Calculated properties

When GeBiSe3 in #148 (in the SiBiSe3 lattice) is calculated with evGW@r2SCAN, the theoretical smallest direct gap is 1.379 eV. We ran PET-OMat-S (machine-learned potential) on Sc2Co4SnGe in #129 and found that its Hill shear modulus is 73.50 GPa, its E_VRH is 187.9 GPa, its elastic constant C11 is 242.4 GPa, its elastic constant C12 is 71.99 GPa, its elastic constant C13 is 103.6 GPa and its elastic constant C33 is 228.1 GPa. When Y3Sc2SiTe5 in C2/m (+1.6% biaxial strain in the (010) plane) is calculated with hybrid DFT (HSE06), the volume is 30.1 A^3/atom. When Ru6CuRhAl16 in #12 ((001)-plane biaxial strain: +3%) is calculated with DFT (PBEsol), the DOS within ~0.4 eV of E_F is 0.292 states/eV per atom, the energy difference ΔE with respect to the unstrained lattice is 17.56 meV atom⁻¹ and the half-trace of the in-plane stress tensor (compression negative) is 6.528 GPa. We ran DFT-LDA on Ga2S2Te in #166 ((0001)-plane biaxial strain: -2%) and found that its DOS within ~0.2 eV of E_F is 0.245 states/eV per atom, its energy difference ΔE with respect to the unstrained lattice is 8.605 meV atom⁻¹ and its half-trace of the in-plane stress tensor (compression negative) is -3.282 GPa. When Ir2CoPt in #99 (90° spin spiral) is calculated with hybrid DFT (HSE06), the magnetic moment is 0.00 μB/atom. We ran DFT (PBEsol) on BaScB2O6 in R-3 (-2% uniaxial strain along [1-100]) and found that its volume is 12.8 A^3/atom. We ran PET-OMat-S (machine-learned potential) on rock-salt InN and found that its volume is 13.1 A^3/atom. As measured, InN (P63mc) has a volume of 15.39 Å³/atom (diffraction). When CdGeO2 in #8 is calculated with MS0 (remark: doubtful: the cells may differ in a second way, such as a distortion that only some of them made, so their differences needn't come from the stated change), the theoretical smallest direct gap is 2.104 eV. When TiFeSi in #194 (in the TiFeGe lattice) is calculated with DFT (PBEsol) (remark: doubtful), the magnetic moment is 0.00 μB/atom. When a sheet of PbI2 (+0.5% biaxial strain in its plane) is calculated with rSCAN, the conduction-band effective mass is 0.28 mₑ. When ScPS4 in #2 ((001)-plane biaxial strain: -1.5%) is calculated with PET-OMAD-S+D3(BJ) (machine-learned potential), the volume is 19.4 A^3/atom. When MnCo3Pt2Ni2 in #115 (at a pressure of 4 GPa) is calculated with DFT (PBEsol), the theoretical band gap E_g is 0.00 eV. We ran vdW-DF2 on LaFCl2 in #160 (uniaxial strain ε = +1.5% along [1-100]) and found that its hole eff. mass (directional harmonic avg.) is 1.173 mₑ, its energy difference ΔE with respect to the unstrained lattice is 1.090 meV atom⁻¹ and its uniaxial stress σ (positive in tension) is 0.986 GPa. We ran DFT (r2SCAN) on Hf4Rh4Sb3As in #215 and found that its formation energy from the elements is -1.06 eV per atom. When Pt2S3 in #166 (at a pressure of 1.5 GPa) is calculated with vdW-DF2, the DOS within ~0.2 eV of E_F is 0.231 states/eV per atom. When Zr2SOH2Br2 in Pm (+2.4% shear strain between [100] and [010]) is calculated with DD-r2SCANH, the theoretical smallest direct gap is 3.926 eV and the median optical transition energy is 7.204 eV. When ScSiNO2 in #74 is calculated with SevenNet-l3i5 (machine-learned potential), the lowest Γ-point phonon frequency excluding acoustic modes (imaginary reported as negative) is -73.29 cm⁻¹. When MnVSe3 in #11 (+2.25% biaxial strain parallel to (001), zero out-of-plane strain) is calculated with DFT (r2SCAN), the magnetic moment is 0.00 μB/atom. We ran BEEF-vdW on C6H14CuN4O12 in #2 (remark: doubtful: it includes the strain energy of another functional's geometry) and found that its formation energy from the elements is -0.77 eV per atom. When Mn7Ge in #225 is calculated with DFT (PBEsol) (remark: doubtful), the formation energy from the elements is 0.00 eV per atom. When CsFeSb in #129 is calculated with hybrid DFT (HSE06), the theoretical band gap E_g is 0.00 eV. When BaCaNb2O6 in #123 is calculated with SevenNet-0 (machine-learned potential), the volume is 13.8 A^3/atom. When Pb2SnI6 in R-3m is calculated with r2SCAN+rVV10, the formation energy from the elements is -0.93 eV per atom. We ran MS1 on Ni9ZnGa2 in #123 and found that its magnetic moment is 0.29 μB/atom. When PtTi4Al5 in #83 (uniaxial strain ε = +2.4% along [001]) is calculated with EAM (force field) (remark: doubtful: it relaxed to a cell whose proportions differ from the given one's by over 8%), the volume is 17.3 A^3/atom. When Nb7Cu in #139 is calculated with PET-OMat-S (machine-learned potential), the elastic constant C44 is 13.17 GPa, the Poisson's ratio (Hill) is 0.429, the polycrystalline longitudinal elastic wave velocity v_l is 4.777 km/s, the transverse sound velocity v_t of the polycrystalline aggregate is 1.687 km/s and the Debye temperature from elastic constants is 219.1 K. When K3TaSeTe3 in #8 (Cm chemical order, 50% hetero-pairs) is calculated with hybrid DFT (HSE06), the theoretical band gap E_g is 2.05 eV. We ran SevenNet-l3i5 (machine-learned potential) on Mn3Cu11 in #12 and found that its lowest Γ-point phonon frequency excluding acoustic modes (imaginary reported as negative) is 55.14 cm⁻¹. We ran DFT (r2SCAN) on Ti3VCrN5 in #160 (remark: doubtful) and found that its formation energy from the elements is -1.57 eV per atom. We ran DFT-LDA on HfZrGa2 in #5 ((100)-plane biaxial strain: -4.5%) and found that its DOS within ~0.4 eV of E_F is 0.630 states/eV per atom. We ran WC on Ba2CaS3 in P-3m1 and found that its volume is 28.6 A^3/atom.